Computed values

NaMg4V3O12 (sodium magnesium vanadium oxide) in No. 122 by HSE06 → computed smallest direct gap 5.03 eV
Ta4Ni2C in Fd-3m by r2SCAN → density ρ 14.47 g/cm^3, decomposition energy (negative if stable) -4 meV/atom, cohesive energy per atom 7.43 eV per atom, total density of states (TDOS) at EF 0.88 per eV per atom
threefold-coordinated oxygen vacancy adjacent to Sc in HfO2 at Δμ(O) = −3 eV by HSE06 → thermal ionisation energy of the first trapped electron 1.73 eV, structural relaxation energy associated with the first electron 1.18 eV, effective electron correlation energy U 0.617 eV, Eb 0.913 eV
Cs2Ru3Rh3As5 (cesium ruthenium rhodium arsenide) in No. 44 by r²SCAN+rVV10 → magnetization M 0.00 μ_B/atom
crystal of ZnTe grown at anion share 1 and a temperature of 650 °C, with lithium doping of 10^16.9 per cm³ by VASP (PBEsol) → log₁₀(p/cm⁻³) 18.63, EA − EV 0.0447 eV, log10 of the number of compensating elementary charges per cm³ 12.66, solute supersaturation Δμ -0.869 eV
Li2ZnCl4 in Cmmm by a fit to the RPA's screening (on r²SCAN's bands) → range-separation parameter 1.31 Å⁻¹
Ge grown at 850 °C and doped with Ga to 10^20.3 cm⁻³ by VASP (PBEsol with hybrid band edges) → log₁₀(p/cm⁻³) 20.30, log10 of the number of compensating elementary charges per cm³ 14.32
(100) Ba3AsO surface in No. 62 by r²SCAN+rVV10 → workfunction 2.59 eV
SrSbF5 in No. 57 by r2SCAN → optical dielectric constant calculated with r2SCAN 2.50
Na2SnTeO6 in P-31c by HSE06 → computed smallest direct gap 4.35 eV
Sr3BN3 in No. 176 by r2SCAN → E_form -0.98 eV per atom
NdRh2Ge2 (neodymium rhodium germanide) in No. 139 by r2SCAN → average volume per atom 18.1 Å3/atom; vs experiment: volume = 17.87 Å³/atom (diffraction)